Computed values

Task: estimate the HSE06 hybrid DFT result for chalcopyrite As2CdSi in #122.
Answer: calculated width of the largest electronic gap close to E_F 1.422 eV and calculated HOMO-LUMO gap 1.422 eV
As measured, it has a band gap of 1.55 eV (chalcopyrite, 298 K, direct).

Task: estimate the HSE06 hybrid DFT result for GeSi in #187.
Answer: calculated width of the largest electronic gap close to E_F 0.864 eV and calculated HOMO-LUMO gap 0.864 eV
Experiment gives Si0.5Ge0.5 (alloy, amorphous) an optical gap of 1.43 eV (film, hydrogenated a-Si,Ge:H, about 50 at.% Ge, magnetron sputtered, Tauc plot).

Q: What does MS-B86bl give for Ti substituting for Nb (site 1 of 2) in Nb3Ni5Sb5 in P1 (1 in 6) (remark: doubtful: it includes the strain energy of another functional's geometry)?
A: The substitution energy is -0.39 eV.

Q: What does r2SCAN+D3(BJ) give for the (110) surface of HgZn2S3 in P21 (7.6 Å film)?
A: The calculated band gap is 2.22 eV.

Task: estimate the r2SCAN meta-GGA result for a (1 0 0)-oriented N5Ta4 surface in #87 (13.6 Å thick film).
Answer: density of electronic states g(E) within roughly 0.2 eV on either side of the Fermi level 0.273 states/eV per atom

Q: What does HSE06 hybrid DFT give for a nickel-on-platinum substitution in A15 Nb3Pt (dopant: Ni, 25%) (remark: doubtful: the average over energy may be far from the value at the Fermi level itself, and can even change the other way)?
A: The density of electronic states g(E) within roughly 0.4 eV on either side of the Fermi level is 0.799 states/eV per atom.

Task: estimate the DFT (PBEsol) result for Co3V in #194.
Answer: volume per atom 10.4 Å^3/atom
In the lab, Co3V (P6/mmm) shows a volume of 11.21 Å³/atom (diffraction).

Q: What does DFT (PBEsol) give for a (1 1 1)-oriented Cl6Rb2Re surface in #225 (17.2 Å thick film) (remark: not the ground state)?
A: The E_vac − E_CBM is 4.26 eV.

Q: What does PBEsol+SOC give for a (3 1 1)-oriented L12 GaPu3 surface (5.4 Å thick film) (remark: not the ground state)?
A: The total magnetic moment per atom is 3.87 Bohr magnetons per atom.

Task: estimate the HSE06+D3 result for a sheet of Ge2PtSe2Te2 in C2/m (2 layers).
Answer: ionisation energy 5.69 eV

Q: What does DFT (PBEsol) give for Al5CoRu4 in #123?
A: The elastic stiffness c33 is 336.0 GPa, the elastic stiffness c44 is 132.2 GPa, the Voigt-Reuss-Hill Poisson ratio ν_VRH is 0.275, the longitudinal sound velocity v_l (polycrystalline) is 6.855 km s⁻¹, the isotropic aggregate V_S is 3.819 km s⁻¹ and the Debye characteristic temperature from elastic data is 540.6 K.

Task: estimate the TASK result for the (110) surface of Pt3Ag2 in I4/mmm (5.9 Å film).
Answer: calculated band gap 0.00 eV

Q: What does HSE06 hybrid DFT give for a germanium-on-oxygen substitution (site 3 of 3) in beta-O7Si2Y2 in #12 (dopant: Ge, 7.14%)?
A: The calculated width of the largest electronic gap close to E_F is 2.421 eV and the calculated HOMO-LUMO gap is 2.421 eV.

Task: estimate the DFT-LDA result for a neutral interstitial oxygen atom in Al6Y in #125 (28-atom supercell).
Answer: density of electronic states g(E) within roughly 0.4 eV on either side of the Fermi level 0.284 states/eV per atom

Q: What does optB88-vdW give for Ga substituting for B in Sc2Rh5CuB2 in P4/mbm (1 in 8)?
A: The density of electronic states g(E) within roughly 0.4 eV on either side of the Fermi level is 0.503 states/eV per atom.

Q: What does HSE06 hybrid DFT give for Rb2TiBr4I2 in C2/m?
A: The calculated band gap is 2.33 eV.

Q: What does rVV10 give for Cl4Mo in #12?
A: The volume per atom is 23.1 Å^3/atom.

Task: estimate the DFT (PBEsol) result for AsGa4InSb4 in #160.
Answer: elastic stiffness c33 104.8 GPa, elastic stiffness c44 25.75 GPa, Voigt-Reuss-Hill Poisson ratio ν_VRH 0.268, Vickers hardness (empirical model) 4.254 GPa, longitudinal sound velocity v_l (polycrystalline) 3.998 km s⁻¹ and isotropic aggregate V_S 2.251 km s⁻¹

Task: estimate the DFT (PBEsol) result for the (110) surface of La2NiSn4 in Amm2 (4.8 Å film).
Answer: density of electronic states g(E) within roughly 0.2 eV on either side of the Fermi level 0.652 states/eV per atom

Q: What does revM06 give for a neutral vacancy on the titanium sublattice in Ba3O9Ti2Zr in #164 (30-atom supercell)?
A: The total spin moment m_s of the cell is 4 Bohr magnetons and the maximum site-projected spin moment is 0.702 Bohr magnetons.

Q: What does rVV10 give for an atomically thin sheet of S10SnW4 in #8 (thickness of 2 layers)?
A: The calculated band gap is 0.00 eV.

Task: estimate the TASK result for a film with its surfaces parallel to the (100) planes of Ir2Mg2Sr (≈11-Å-thick layer, indices in the ordered crystal's lattice basis).
Answer: electron work function 3.36 eV

Q: What does r2SCAN meta-GGA give for a (0 1 0)-oriented Al6Co5Cu surface in #65 (18.2 Å thick film) (remark: doubtful: it includes the strain energy of another functional's geometry)?
A: The E_surf is 2.23 J m⁻².

Task: estimate the HSE06 hybrid DFT result for the (001) surface of Mg6Pd5Sn in Immm (13.3 Å film).
Answer: calculated band gap 0.00 eV

Task: estimate the DFT (PBEsol) result for N4NbTa3 in #44.
Answer: volume per atom 10.7 Å^3/atom

Task: estimate the HSE06 hybrid DFT result for a copper-on-titanium substitution in L12 Rh3Ti (1-in-8 replacement) (remark: doubtful: it includes the strain energy of another functional's geometry).
Answer: substitution energy 3.66 eV

Q: What does DFT (PBEsol) give for a (0 0 1)-oriented Ag2Ga4Sc3 surface in #12 (14.5 Å thick film)?
A: The density of electronic states g(E) within roughly 0.2 eV on either side of the Fermi level is 0.604 states/eV per atom.

Q: What does DFT (PBEsol) give for C2CrN2Ni5 in #8?
A: The ρ is 7.742 g/cm^3, the average nearest-neighbor distance ⟨d_NN⟩ is 1.923 Å, the length of lattice vector a is 9.568 Å, the b lattice parameter is 2.685 Å, the c-axis length is 6.658 Å and the conventional unit cell angle β is 94.46 deg.

Q: What does SCAN give for a neutral Si vacancy (site 3 of 11) in Ge5Si11 in Cm (32-atom cell, Ge-rich) (remark: doubtful: it includes the strain energy of another functional's geometry)?
A: The formation energy is 2.94 eV.

Task: estimate the PET-MAD-S 1.6 (machine-learned potential) result for Pd3Te3Se in Cm (remark: doubtful: it includes the strain energy of another functional's geometry).
Answer: formation energy per atom -0.31 eV atom⁻¹

Task: estimate the r2SCAN meta-GGA result for MoRh2 in #11.
Answer: volume per atom 14.2 Å^3/atom

Task: estimate the HSE06 hybrid DFT result for BeZn4Se3Te2 in Imm2.
Answer: length of lattice vector a 4.075 Å, b lattice parameter 4.088 Å, c-axis length 28.93 Å, ρ 5.256 g/cm^3, average nearest-neighbor distance ⟨d_NN⟩ 2.475 Å and separation of the closest pair of atoms 2.343 Å